Computed values

PBE+D3(BJ) gives monoclinic ReWS4 [Pm] (uniaxial strain ε = -1.5% along [100]) a volume of 17.0 Å³/atom.
PBE+D3(BJ) predicts that trigonal MoVS2Se2 [P3m1] ((0001) in-plane biaxial strain of -3%) has a strain normal to the (0001) plane of 1.416 %.
PBE gives PdNiAg2 [Pmmm] (spins alternating (010) planes) a magnetic moment of 0.00 μB/atom.
Stillinger-Weber (force field) predicts that monoclinic Zn3HgS3Se [Pm] has a volume of 21.9 Å³/atom.
PET-OMat-S (machine-learned potential) predicts that ZrSn3Se8 [R-3m] has a shear modulus (Hill average) of 19.62 GPa, a Young's modulus (Hill average) of 48.85 GPa, an elastic constant C11 of 59.93 GPa, an elastic constant C12 of 18.38 GPa, an elastic constant C13 of 16.81 GPa and an elastic constant C33 of 63.56 GPa.
PBE predicts that hexagonal MoP [P-6m2] ((0001) in-plane biaxial strain of -1.6%) has a strain normal to the (0001) plane of 1.006 %.
MACE-MPA-0 (machine-learned potential) gives orthorhombic ZrGeSi2O8 [Cmm2] a lowest optical phonon at the zone centre (negative if imaginary) of 93.45 cm⁻¹.
PBEsol predicts that trigonal SnSi2C3 [P3m1] has a bulk modulus of 185 GPa.
Stillinger-Weber (force field) gives rhombohedral CdHg4S5 [R3m] ((0001) in-plane biaxial strain of -2.4%) a volume of 24.4 Å³/atom.
GFN1-xTB (tight binding) predicts that Ge5Si7 [Cm] has a lowest optical phonon at the zone centre (negative if imaginary) of 60.97 cm⁻¹.
GFN1-xTB (tight binding) predicts that In2PAs [P-4m2] (+2.4% biaxial strain in the (001) plane, other dimensions held) has an energy relative to the unstrained cell of 11.86 meV/atom and a mean in-plane stress, positive in tension of 2.749 GPa.
PET-OMat-S (machine-learned potential) gives orthorhombic Ag3Cu3Sn2 [Pmm2] a volume of 17.1 Å³/atom.
r2SCAN gives rock-salt MgSe [Fm-3m] a shear modulus (Hill average) of 47.07 GPa, a Young's modulus (Hill average) of 114.5 GPa, an energy relative to the wurtzite structure of 14.73 meV/atom, a Poisson's ratio (Hill average) of 0.216 and a longitudinal speed of sound in a polycrystal of 5.558 km/s.
PBE+D3(BJ) gives monoclinic W3MoSe5Te3 [Pm] a volume of 21.5 Å³/atom.
PBE gives orthorhombic W2Mo [Fmmm] a longest distance from W to its first shell of neighbours of 2.757 Å.
PBE+D3(BJ) gives hexagonal WSTe [P-6m2] (6 GPa) a change in volume of -7.830 %.
r2SCAN gives LaGa6 [Pm-3m] a formation energy of 0.18 eV/atom.
PBE+U predicts that orthorhombic LaCo2Bi2O7 [Cmc2_1] has a formation energy of -1.96 eV/atom.
r2SCAN+rVV10 gives trigonal WMo3SeTe7 [P3m1] ((0001) in-plane biaxial strain of -0.75%) a lattice constant a of 3.482 Å, a lattice constant c of 28.25 Å, a density of 8.084 g/cm³, a mean distance to the nearest neighbour of 2.686 Å, a shortest distance from Te to its first shell of neighbours of 2.709 Å and a longest distance from Te to its first shell of neighbours of 2.720 Å.
HSE06 gives HfPtS4 [P2/m] (+1% biaxial strain in the (100) plane) a calculated band gap of 1.26 eV.
PBEsol predicts that orthorhombic GeZr3O8 [Pmmm] (remark: doubtful) has an electron effective mass of 0.98 m_e.
PBE gives γ-Si3N4 [Fd-3m] a volume of 8.4 Å³/atom. Experimentally, Si3N4 (P63/m) has a volume of 10.40 Å³/atom (295 K, diffraction).
PBE gives MnFe2CoB2 [Cm] a lattice constant a of 7.064 Å, a lattice constant b of 4.179 Å, a lattice constant c of 5.038 Å, a density of 7.736 g/cm³, a mean distance to the nearest neighbour of 2.130 Å and a β of the conventional cell of 134.5 °.
PBEsol gives hexagonal Pd6Ge2Si [P-6] ((0001) in-plane biaxial strain of +1.5%) a density of states within about 0.2 eV of the Fermi level of 0.211 states/eV per atom.
SevenNet-0 (machine-learned potential) gives MoFeCo2P2 [P-62m] (+2% uniaxial strain along [0001]) an energy relative to the unstrained cell of 1.738 meV/atom and a uniaxial stress, positive in tension of 2.467 GPa.
PBE gives trigonal GaAlP2 [P3m1] a lattice constant a of 3.884 Å, a lattice constant c of 6.389 Å, a density of 3.155 g/cm³ and a mean distance to the nearest neighbour of 2.382 Å.
PBE gives tetragonal Ba2TiMoO6 [P4/mmm] (biaxially strained by -1.5% in the (001) plane, cell otherwise fixed) a density of states within about 0.2 eV of the Fermi level of 0.242 states/eV per atom, an energy relative to the unstrained cell of 8.448 meV/atom and a mean in-plane stress, positive in tension of -6.710 GPa.
LDA predicts that triclinic ZnCd3S3Se [P1] (P1 ordered phase, 46% dissimilar pairs) (remark: doubtful: it includes the strain energy of another functional's geometry) has an energy relative to the Cm order of -1.139 meV/atom.
PBEsol predicts that tetragonal WIrO4 [P-42_1m] has a volume of 11.0 Å³/atom.
PBE predicts that hexagonal TiGe [P6_3/mmc] has a lowest optical phonon at the zone centre (negative if imaginary) of 102.7 cm⁻¹.
PBE+D3(BJ) predicts that tetragonal CdCl2 [P4_2/nmc] has a density of 4.036 g/cm³, a mean distance to the nearest neighbour of 2.518 Å, a lattice constant a of 4.414 Å, a lattice constant c of 7.740 Å and a mean distance from the Cd site to its 4 nearest neighbours of 2.518 Å. When CdCl2 (hexagonal, R-3m) is measured, the density is 4.05 g/cm³.
PBEsol predicts that rhombohedral CoPtGe2Si2 [R-3m] has a formation energy of -0.40 eV/atom.